Computed values

crystal & space group & functional & calculated E$_{gap}$ [eV] & experiment \\
\hline
BaS2 & C2/c & G0W0 with spin-orbit coupling & 3.5 & BaS2 (C2/c): band gap 2.72 eV (nanostructure, diffuse reflectance) \\